At the MACE-MPA-0 (machine-learned potential) level, δ-cesium lead triiodide in Pnma shows a volume of 48.7 Å³/atom. As measured, it has a volume of 47.46 Å³/atom (295 K, diffraction).
At the MACE-MPA-0+D3(BJ) (machine-learned potential) level, NaBiHf2O6 (sodium bismuth hafnium oxide) in I-42m shows a volume of 13.2 Å³/atom.
According to MACE-MPA-0 (machine-learned potential), Sr2MgReS6 (strontium magnesium rhenium sulfide) in Fm-3m has a volume of 22.4 Å³/atom.
At the PET-MAD-S 1.6 (machine-learned potential) level, ordered ZnSe0.25Te0.75 in R3m (+1.5% uniaxial strain along [0001]) shows a volume of 27.3 Å³/atom.
According to LAK, MoWAl in I4mm has a volume of 15.9 Å³/atom.
At the PBE level, Zn2GeSiN4 in P21 (-1% uniaxial strain along [100]) shows a volume of 11.1 Å³/atom.
According to PBE, Li2BiNbO6 (lithium bismuth niobium oxide) in R-3 has a volume of 11.6 Å³/atom.
According to PET-OMat-S (machine-learned potential), vanadium monoboride in Fm-3m (-2.25% uniaxial strain along [110]) has a volume of 9.7 Å³/atom. Experiment gives unstrained VB (Cmcm) a volume of 9.16 Å³/atom (295 K, diffraction).
According to LDA, rutile stannic oxide (+3% biaxial strain in the (001) plane) has a volume of 12.4 Å³/atom. As measured, unstrained SnO2 (P42/mnm) has a volume of 11.97 Å³/atom (diffraction).
According to PET-MAD-S 1.6 (machine-learned potential), HfZr2N3 (hafnium zirconium nitride) in I4/mmm has a volume of 12.0 Å³/atom.
At the r2SCAN level, ordered HgSe0.5Te0.5 in P3m1 shows a volume of 32.7 Å³/atom.
At the rev-vdW-DF2 level, Sn2MgO3 (tin magnesium oxide) in P4/nmm shows a volume of 17.6 Å³/atom.
According to MACE-MPA-0+D3(BJ) (machine-learned potential), ordered MoS1.5Se0.5 in P3m1 (+3% uniaxial strain along [1-100]) has a volume of 18.7 Å³/atom.
At the PET-OMAD-S+D3(BJ) (machine-learned potential) level, ordered In0.5Al0.5N in Cm shows a volume of 12.6 Å³/atom.
According to PBE+D3, gallium antimonide-I has a volume of 29.8 Å³/atom.
At the r2SCAN level, Ge6SiC5 in Cm (at 4 GPa) shows a volume of 13.0 Å³/atom.
At the MACE-MPA-0 (machine-learned potential) level, ordered NaCl0.5I0.5 in R-3m shows a volume of 29.0 Å³/atom.
At the PET-OMat-S (machine-learned potential) level, the Cu-Ag-Al compound Cu2AgAl2 in R-3m shows a volume of 14.6 Å³/atom.
According to PBE+D3(BJ), ordered SnS1.5Se0.5 in P3m1 has a volume of 22.2 Å³/atom.
At the LDA level, TiMoSTe3 in P3m1 shows a volume of 23.4 Å³/atom.
At the SevenNet-0+D3(BJ) (machine-learned potential) level, ordered AuCl0.5Br0.5 in I41md (-3.6% biaxial strain in the (001) plane) shows a volume of 25.7 Å³/atom.
At the PBEsol level, Ba3ZrTi2O9 in P4/mmm shows a volume of 13.3 Å³/atom.
At the PBE level, ordered In0.5Ga0.5N in P3m1 (at 6 GPa) shows a volume of 13.3 Å³/atom.
At the PBEsol level, LuVS4 (lutetium vanadium sulfide) in I41/amd (-3% uniaxial strain along [110]) shows a volume of 22.3 Å³/atom.